r²SCAN run on Zr2Ti2BiSb [I4mm] finished: volume = 21.2 Å³/atom
GGA-PBEsol run on PbSnZnCdAs4 [I-4, #82] finished: volume = 27.2 Å³/atom
PET-OMat-S (machine-learned potential) run on RuLaNAs [P4/nmm, #129] finished: volume = 17.5 Å³/atom
vdW-DF3-opt2 run on ordered In0.25Al0.75As [Pmm2, #25] finished: volume = 24.5 Å³/atom
GGA-PBEsol run on Al5N4P [Imm2, #44] finished: volume = 11.9 Å³/atom
SevenNet-0 (machine-learned potential) run on Ta3HfSi2 [Fmm2, #42] finished: volume = 16.8 Å³/atom
r²SCAN run on MgNi [P63/mmc] finished: volume = 14.3 Å³/atom
r²SCAN run on Na5LiO6 [R32] finished: volume = 11.9 Å³/atom
GFN1-xTB (tight binding) run on Ru6Pd [C2/m, #12] finished: volume = 14.4 Å³/atom
GGA-PBEsol run on RhNb3 [Fm-3m, #225] finished: volume = 16.3 Å³/atom; vs measured: RhNb3 (Pm-3n): volume = 16.73 Å³/atom (diffraction)
r²SCAN run on RhCuTi3Zr3Hf4 [R3m, #160] finished: volume = 19.6 Å³/atom
SevenNet-0 (machine-learned potential) run on ScLaO4 [Cm, #8] finished: volume = 13.2 Å³/atom